DFT results

Q: What does DFT (PBE) give for a GePt$_2$Si(010) slab [Pmc2$_1$, #26] (18.0 Å thick layer) (remark: doubtful)?
A: The average DOS within approximately ±0.2 eV of the Fermi level is 0.366 states/eV per atom.

Measurements on undoped SnS2 (hexagonal, P-3m1) find a band gap of 2.22 eV (300 K).
Task: estimate the HSE06@PBE result for Hf on the Sn site in berndtite (tin(IV) sulfide) [P$\bar{3}$m1, #164] (1 out of 9).
Answer: calculated largest gap near E$_F$ 1.826 eV and calculated E$_{LUMO}$ − E$_{HOMO}$ 1.826 eV

In the lab, SnS (Pnma) shows a volume of 24.31 Å³/atom (diffraction).
Task: estimate the DFT (PBE) result for tin(II) sulfide [Pnma, #62].
Answer: average volume per atom 26.1 Å^3/atom

Q: What does LAK give for a 2D form of InSbSe$_3$?
A: The electron affinity χ is 5.02 eV.